{"compound": "hexagonal NbRbBr3", "space_group": "P6_3/mmc", "method": "PBEsol", "formation energy per atom [eV/atom]": -1.22}
{"compound": "Ir3RuO8", "space_group": "Immm", "system": "+1% uniaxial strain along [100]", "method": "r²SCAN", "electronic density of states near the Fermi level (within about 0.4 eV) [states/eV per atom]": 0.458, "strain energy [meV/atom]": 1.707, "uniaxial stress σ (positive in tension) [GPa]": 5.180}
{"compound": "B2 IrTi", "method": "r2SCAN+rVV10", "remark": "doubtful", "average Fermi velocity [10⁵ m/s]": 2.932}
{"compound": "cubic CoFeVTi", "space_group": "F-43m", "method": "r²SCAN", "net magnetic moment μ [μB per atom]": 0.44}
{"compound": "GdCuIn", "space_group": "P-62m", "experimental value": "a = 7.463, c = 3.996 Å", "method": "PBEsol", "lattice parameter along the a axis [Å]": 7.380, "c [Å]": 3.950, "density ρ [g/cm^3]": 8.973, "mean nearest-neighbour distance [Å]": 2.822}
{"compound": "trigonal TiHf3Se5Te3", "space_group": "P3m1", "system": "+0.8% uniaxial deformation along [1-100]", "method": "r2SCAN+D3(BJ)", "lattice parameter along the a axis [Å]": 3.787, "c [Å]": 25.58, "density ρ [g/cm^3]": 7.145, "mean nearest-neighbour distance [Å]": 2.705, "shortest center-to-vertex distance in the Te coordination polyhedron [Å]": 2.807, "distance from Te to its farthest first-shell neighbor [Å]": 2.851}
{"compound": "triclinic C28H12F4N4O2S2", "space_group": "P-1", "system": "external pressure of 1 GPa", "method": "LDA", "calculated minimum direct band gap [eV]": 0.277}
{"compound": "cubic AlNiCo2", "space_group": "Fm-3m", "system": "+0.8% uniaxial deformation along [111]", "method": "PET-OMat-S (machine-learned potential)", "cell volume per atom [Å³/atom]": 11.3}
{"compound": "tetragonal Al2Y3Mg", "space_group": "P4/mmm", "method": "PBEsol", "formation energy per atom [eV/atom]": -0.34}
{"compound": "hexagonal CrHf4C2Te", "space_group": "P-6m2", "method": "PET-OMat-S (machine-learned potential)", "incompressibility [GPa]": 126}
{"compound": "monoclinic NbTaO5", "space_group": "Pm", "method": "r²SCAN", "lattice parameter along the a axis [Å]": 3.842, "lattice constant b [Å]": 3.858, "c [Å]": 6.797, "density ρ [g/cm^3]": 6.066, "mean nearest-neighbour distance [Å]": 1.924, "β angle of the conventional unit cell [degrees]": 106.0}
{"compound": "monoclinic BiPbIn3", "space_group": "P2_1/m", "method": "PBEsol", "calculated band gap [eV]": 0.00}